tetragonal SrIr2P2 (I4/mmm) by PET-MAD-S 1.6 (machine-learned potential) → V/N 19.1 Å³ per atom
monoclinic Ga3Te4 (C2/m) by PET-OMat-S (machine-learned potential) → V/N 30.7 Å³ per atom
monoclinic RbLiH2Br2Cl2 (C2), [010] axis strained uniaxially by -2.4% by DFT-PBEsol → V/N 24.5 Å³ per atom
CsAgAu2Se2 (C2/m), +0.8% biaxial strain in the (001) plane by DFT (r2SCAN) → V/N 32.2 Å³ per atom
orthorhombic PtPdHgIn (Pmmm), at 12 GPa by DFT (r2SCAN) → V/N 16.5 Å³ per atom
Ti2ZrRuN4 (P-6m2), at 9 GPa by OFR2 → V/N 10.1 Å³ per atom
tetragonal MoGeO4 (I41md) by DFT (r2SCAN) → V/N 10.4 Å³ per atom
monoclinic Ag2ZnSnSe2Te2 (C2) by DFT (r2SCAN) → V/N 29.1 Å³ per atom
monoclinic InGa2S4 (Pm) by r2SCAN+D3(BJ) → V/N 20.2 Å³ per atom
AlSeCl (Pmmn), at 1.5 GPa by r2SCAN+D3(BJ) → V/N 20.5 Å³ per atom
monoclinic As4Se2S3 (C2/c) by r2SCAN+D3(BJ) → V/N 25.6 Å³ per atom
NiAs-type AlAs (P63/mmc) by GFN1-xTB (tight binding) (remark: doubtful: it relaxed to a cell whose proportions differ from the given one's by over 8%) → V/N 16.8 Å³ per atom; vs experimental value: AlAs (F-43m): volume = 22.67 Å³/atom (diffraction)
trigonal VWS3Se (P3m1) by rVV10 → V/N 18.9 Å³ per atom
BaCu2Se4 (I41/a) by DFT-PBEsol → V/N 25.9 Å³ per atom
hexagonal AuCuIn2 (P-6m2) by DFT (r2SCAN) → V/N 19.6 Å³ per atom
CuHgAlSe3 (Cm) by AM05 → V/N 24.3 Å³ per atom
Pb2Mg2SSe3 (P4mm), at 6 GPa by DFT (r2SCAN) → V/N 22.6 Å³ per atom
cubic CrGa (Pm-3m), [111] axis strained uniaxially by +1.6% by MACE-MPA-0 (machine-learned potential) → V/N 14.6 Å³ per atom; vs experimental value: unstrained CrGa (R-3m): volume = 13.78 Å³/atom (diffraction)
cubic UAs (uranium monoarsenide) (Fm-3m) by DFT (LDA) → V/N 22.3 Å³ per atom; vs experimental value: volume = 23.96 Å³/atom (diffraction)
cubic K2ZrTaO6 (Fm-3m), (001) in-plane biaxial strain of +1.5% by DFT-PBEsol → V/N 13.9 Å³ per atom
tetragonal Ge9C (I-4) by hybrid DFT (HSE06) → V/N 20.2 Å³ per atom
Pd5P (Cmme) by DFT (r2SCAN) → V/N 14.8 Å³ per atom
orthorhombic Ti2Co3NiSi4 (C222) by DFT (r2SCAN) → V/N 12.6 Å³ per atom
tetragonal RaCr2Bi2 (I4/mmm), at 1.5 GPa by DFT-PBEsol → V/N 27.2 Å³ per atom
tetragonal HoBi2O4Cl (P4/mmm) by DFT (r2SCAN) → V/N 16.7 Å³ per atom; vs experimental value: volume = 16.46 Å³/atom (diffraction)
tetragonal MnPd2Co (I4/mmm) by DFT (r2SCAN) → V/N 14.0 Å³ per atom
hexagonal LiO (P63/mmc), started as P63/mmc by SevenNet-l3i5 (machine-learned potential) → V/N 8.4 Å³ per atom; vs experimental value: volume = 8.47 Å³/atom (diffraction)
rhombohedral RuCo3Ge3Si (R3) by PET-OMat-S (machine-learned potential) → V/N 12.7 Å³ per atom
orthorhombic Si2CP4 (Aea2) by optB88-vdW → V/N 21.3 Å³ per atom
monoclinic Cd3Hg4SSe6 (Cm) by DFT (r2SCAN) → V/N 28.8 Å³ per atom
ZrW4Se10 (P-3m1) by r2SCAN+rVV10 → V/N 21.4 Å³ per atom
trigonal Y9Al3SO2 (P-3m1), [0001] axis strained uniaxially by +1.5% by PET-OMat-S (machine-learned potential) → V/N 23.1 Å³ per atom